Calculated properties

Compound & Space group & Case & Functional & Computed smallest direct gap [eV] & lab value \\
\hline
rhombohedral GaAlO3 & R3c, rhombohedral & - & PBEsol & 3.980 & GaAlO3 (alloy, R-3c): band gap = 6.45 eV (film, XPS energy-loss onset) \\
ScGaAl2N4 & P-42m & - & WC & 3.295 & - \\
rhombohedral RhLiO2 & R-3m, rhombohedral & - & HSE06@PBE & 2.703 & - \\
tetragonal SnZrBa2O6 & P4/mmm, tetragonal & - & B3LYP & 4.501 & BaZr0.5Sn0.5O3 (alloy, Pm-3m): band gap = 4.2 eV (UV-vis diffuse reflectance at room temperature) \\
SnZrS4 & - & free-standing 2D crystal & PBE & 0.847 & - \\
quartz (SiO2) & P3221, trigonal & - & GW (G0W0 from PBE) & 9.346 & SiO2 (P42/mnm): optical gap = 8.75 eV (single crystal, 290 K, optical absorption threshold) \\
orthorhombic GeSiO4 & C2221, orthorhombic & - & PBE & 4.183 & - \\
2H-WSe2 & P63/mmc & +3% biaxial strain in the (0001) plane, other dimensions held & PBE+D3(BJ) & 1.237 & WSe2 (P63/mmc): smallest direct gap = 1.69 eV (as the energy of the A exciton, extrapolated to 0 K, by reflectance contrast spectroscopy, on a flake 20 nm thick) \\
tetragonal TiBaO3 & - & - & PBEsol & 2.176 & smallest direct gap = 3.05 eV (tetragonal, single crystal, 298 K, from k^2 extrapolation, optical absorption edge) \\
orthorhombic Zn3Mg2O5 & Imm2, orthorhombic & +1% (010) biaxial strain, out-of-plane dimension fixed & PBE & 1.563 & Zn0.6Mg0.4O (alloy, wurtzite, P63mc): optical gap = 4.35 eV (film, 298 K, direct-gap plot, excitonic edge, barrier layer, optical transmittance) \\
rhombohedral Al2LaBO6 & R32, rhombohedral & - & HSE06@PBE & 4.835 & - \\
In2GeSiO7 & Cm & - & r2SCAN & 2.925 & - \\